According to rev-vdW-DF2, 1T-PtSSe (P3m1 order with 100% unlike pairs) has an average volume per atom of 20 Å^3/atom. According to GGA-PBEsol, LaYAl2O6 [R32] (-3% biaxial strain in the (10-10) plane) has an average volume per atom of 10 Å^3/atom. At the PBE+D3(BJ) level, trigonal AlGaIn₂SSe₃ [#156] (-1.6% uniaxial strain along [1-100]) shows an average volume per atom of 26 Å^3/atom. According to rev-vdW-DF2, trigonal Ge₂Sc₂Te₅ [#164] (+1.2% uniaxial strain along [11-20]) has an average volume per atom of 29 Å^3/atom. At the PBE+U level, rock-salt ZnO [Fm-3m] shows an average volume per atom of 10 Å^3/atom. As measured, ZnO (P63mc) has a volume of 11.90 Å³/atom (298 K, diffraction). At the WC level, TiMoSi [F-43m] shows an average volume per atom of 17 Å^3/atom. According to PBE+D3(BJ), trigonal MoReS₈Sn₂ [#156] has an average volume per atom of 20 Å^3/atom. According to GGA-PBEsol, hexagonal Ag₃BiCa₃P₂ [#174] has an average volume per atom of 21 Å^3/atom. According to GGA-PBEsol, spinel CdCr2S4 [Fd-3m] (spins ferromagnetic) has an average volume per atom of 19 Å^3/atom. Experimentally, CdCr2S4 (Fd-3m) has a volume of 19.05 Å³/atom (diffraction). According to r2SCAN+D3(BJ)-ATM, trigonal Al₃InN₄ [#156] (at 8 GPa) has an average volume per atom of 11 Å^3/atom. According to PET-OMAD-S (machine-learned potential), Ga2Al3NP4 [Cm] (-1.5% biaxial strain in the (100) plane) has an average volume per atom of 18 Å^3/atom. At the rev-vdW-DF2 level, Sn2Ge2Se3Te [Pm] shows an average volume per atom of 27 Å^3/atom. According to WC, simple cubic As has an average volume per atom of 20 Å^3/atom. When As (R-3m) is measured, the volume is 21.33 Å³/atom (78 K, diffraction). At the GGA-PBE level, monoclinic Ir₂NiPtSi₄ [#6] (-1.6% biaxial strain in the (100) plane) shows an average volume per atom of 14 Å^3/atom. According to PET-MAD-S 1.6 (machine-learned potential), rhombohedral AsBInN [#160] has an average volume per atom of 15 Å^3/atom. According to WC, trigonal Cd₂PbSSe₂ [#164] (+2.4% biaxial strain in the (0001) plane) has an average volume per atom of 24 Å^3/atom. At the GGA-PBEsol level, hexagonal HfN₄NbTa₂ [#187] (P-6m2 order with 40% unlike pairs) shows an average volume per atom of 11 Å^3/atom. According to GFN1-xTB (tight binding), rhombohedral Ge₇Si₃ [#160] (+1% biaxial strain in the (11-20) plane) has an average volume per atom of 24 Å^3/atom. At the DFT-LDA level, orthorhombic Si₇Sn [#38] (+2% biaxial strain in the (001) plane) shows an average volume per atom of 22 Å^3/atom. At the DFT-LDA level, tetragonal HfO₄Zr [#115] (+2.4% biaxial strain in the (001) plane) shows an average volume per atom of 11 Å^3/atom. According to GGA-PBE, rocksalt CTi has an average volume per atom of 10 Å^3/atom. Measurements on it find a volume of 10.13 Å³/atom (diffraction). At the GGA-PBE level, hexagonal AgAl [#187] (+0.8% uniaxial strain along [0001]) shows an average volume per atom of 17 Å^3/atom. In experiments on unstrained AgAl (R-3m), the volume is 17.18 Å³/atom (diffraction). At the PBE+D3(BJ) level, LiHN2O6 [R32] shows an average volume per atom of 9 Å^3/atom. According to DFT-LDA, rutile F₂Zn (-1.5% uniaxial strain along [001]) has an average volume per atom of 11 Å^3/atom. Experimentally, unstrained F2Zn (P42/mnm) has a volume of 11.56 Å³/atom (diffraction).